ordered TiTaSi1.5Ge0.5 (Pmm2) by MACE-MPA-0 (machine-learned potential) -> E_form -0.37 eV/atom
WTiSi2 (Pmc2_1), +0.75% uniaxial strain along [010] by PBEsol -> DOS near EF (about ±0.2 eV) 0.700 states/eV per atom, strain energy 0.866 meV/atom, axial stress under uniaxial loading (tensile positive) 2.714 GPa
TiVCo2Si2 (Pmn2_1) by PBE -> average volume per atom 12.5 Å3/atom
In3AlP3As (Aem2), +1% uniaxial strain along [010] by PBEsol -> electron effective mass m* 0.07 m₀
Sr4ZrO6 (R-3c) by SevenNet-l3i5 (machine-learned potential) -> E_form -2.90 eV/atom
CuNiP (P-62m) by SevenNet-l3i5 (machine-learned potential) (remark: doubtful: it relaxed to a cell whose proportions differ from the given one's by over 8%) -> C11 146.2 GPa, C12 240.3 GPa, C13 147.9 GPa, C33 143.2 GPa, C44 22.02 GPa
wurtzite boron nitride by PBE0 -> computed Eg (direct) 10.72 eV; vs lab value: BN (hexagonal (h-BN), P63/mmc): smallest direct gap 6.4 eV (film, 300 K, photocurrent spectroscopy)
Zr3AlN (Cmcm) by PBEsol (remark: doubtful: it includes the strain energy of another functional's geometry) -> E_form -1.08 eV/atom
ZnZrO3 (zinc zirconate) (R3c) by MACE-MPA-0+D3(BJ) (machine-learned potential) -> average volume per atom 12.0 Å3/atom
CuInW2O8 (P2) by PBE (remark: doubtful) -> directionally averaged hole effective mass (harmonic mean) 3.111 m₀
21R-silicon carbide, +4.5% shear strain between [0001] and [1-100] by PBEsol -> electron effective mass m* 0.45 m₀; vs lab value: unstrained SiC (α, P63mc): electron mass 0.6 m_e (averaged effective mass)
Ag2CuIn (P4/mmm) by PBEsol -> K0 111 GPa